Computed values

We ran r2SCAN on GaAlZn₄O₇ (No. 194) and found that its atomic volume is 11.0 A^3/atom.

When Lu₃O₄I (No. 123) is calculated with PET-MAD-S 1.6 (machine-learned potential), the C44 is 15.57 GPa and the ν (Hill average) is 0.281.

When Ge2BiSc3Te8 (Pm) is calculated with rev-vdW-DF2, the atomic volume is 30.0 A^3/atom.

When Al₂MnTa (No. 123) is calculated with HSE06 (remark: doubtful: it relaxed to a cell whose proportions differ from the given one's by over 8%), the C13 is 58.95 GPa, the C33 is 171.6 GPa, the C44 is 103.5 GPa, the maximum atom-resolved spin moment is 3.795 Bohr magnetons, the ν (Hill average) is 0.228 and the longitudinal acoustic velocity (polycrystalline average) is 5.204 km/s.

We ran PBEsol on WCr₃B₄ (No. 7) ((001) biaxial strain, ε = +1.2%) and found that its atomic volume is 8.9 A^3/atom.

When SnIn₂PbO₆ (No. 148) is calculated with r2SCAN, the atomic volume is 15.9 A^3/atom.

When wurtzite InSb (P63mc) is calculated with HSE12s, the theoretical band gap Eg is 0.40 eV. Experiment gives InSb (F-43m) a band gap of 0.16 eV.

When MgBa₂N₆Ge₆O₆ (No. 148) is calculated with PBEsol, the average electron effective mass is 0.36 m₀.